First-principles data

| formula | space group | system | theory | volume [Å³ per atom] | experiment |
|---|---|---|---|---|---|
| Nb4CN3 | Amm2 | - | vdW-DF3-opt1 | 10.9 | - |
| intermetallic TiTaRu₂ | Cmcm, #63 | - | HISS | 14.8 | - |
| GaAlB₂N₄ | R3m, #160 | under an applied pressure of 3 GPa | r2SCAN | 8.3 | - |
| Zr₄CN | Cmmm, #65 | (010)-plane biaxial strain: -2% | PET-OMAD-S (machine-learned potential) | 15.6 | - |
| BaScAgS₂Se | Cmcm, #63 | under an applied pressure of 2 GPa | r2SCAN+D3(BJ)-ATM+SOC | 22.9 | - |
| PTaO₄ | Cm, #8 | - | PBEsol | 13.4 | - |
| intermetallic ZnPt₂In | Pmm2, #25 | (010)-plane biaxial strain: +1% | r2SCAN+SOC | 16.2 | - |
| Ti6PdAu | Pm-3 | - | EAM (force field) | 18.0 | - |
| intermetallic TiVRhPt | Pmmm, #47 | - | GAM | 14.7 | - |
| intermetallic RuAu₃ | P6̄m2, #187 | - | PBEsol | 16.2 | - |
| ordered GaP₀.₅Sb₀.₅ | R3m, #160 | -1.2% [0001] uniaxial strain | BEEF-vdW | 25.5 | - |
| CdHg5Te6 | P31m | - | SevenNet-l3i5 (machine-learned potential) | 36.9 | - |
| Mg2NiPd | Fm-3m | - | r2SCAN | 14.7 | - |
| CaCuPtSi2 | I-4m2 | - | HSE06 | 16.9 | - |
| CrMo₂Fe₆Si₃ (chromium molybdenum iron silicide) | Immm, #71 | - | MACE-MPA-0 (machine-learned potential) | 11.5 | - |
| Ag3Au | P63/mmc | - | HSE06 | 17.7 | - |
| Mg₂LiAlSe₄ (magnesium lithium aluminum selenide) | Cm, #8 | - | PBEsol | 24.5 | - |
| In₇PAs₆ | R3m, #160 | -2% [112̄0] uniaxial strain | HSE06 | 27.8 | - |
| Ga₂Al₂BN₅ | R3m, #160 | - | r2SCAN+rVV10 | 9.9 | - |
| ordered Ba₀.₂₅Sr₀.₇₅O | Pm3̄m, #221 | (001)-plane biaxial strain: +2% | PBEsol | 18.5 | - |
| NaHS | I4/m, #87 | (001)-plane biaxial strain: +2.4% | PBEsol | 17.3 | - |
| Ru | - | -2% [11̄00] uniaxial strain | PET-MAD-S 1.6 (machine-learned potential) | 13.4 | unstrained Ru (P63/mmc): volume 13.55 Å³/atom (diffraction) |
| PbCd₃Te₄ (lead cadmium telluride) | Cm, #8 | - | PBEsol | 34.2 | - |
| Zn2Sb2O7 | C2/m | - | PBEsol | 14.3 | - |
| NaInTe₂ (sodium indium telluride) | P3̄m1, #164 | - | PBEsol | 29.7 | NaInTe2 (I4/mcm): volume 31.53 Å³/atom (diffraction) |
| Y₅Si (yttrium silicide) | C2/m, #12 | - | r2SCAN | 31.4 | - |
| intermetallic Ta₂Ru₃In | P4/mmm, #123 | - | PBEsol | 15.7 | - |
| LaScO₂S | P4mm, #99 | - | PBEsol | 17.9 | - |
| intermetallic LaCoGa₅ | P4/mmm, #123 | - | GAM | 18.8 | - |
| intermetallic Ca₄AuCu | I422, #97 | - | r2SCAN+SOC | 28.9 | - |
| Zn₃Hg₃Se₅Te | P3m1, #156 | - | r2SCAN | 26.9 | - |
| NaCdBi | F-43m | - | HSEsol | 29.0 | - |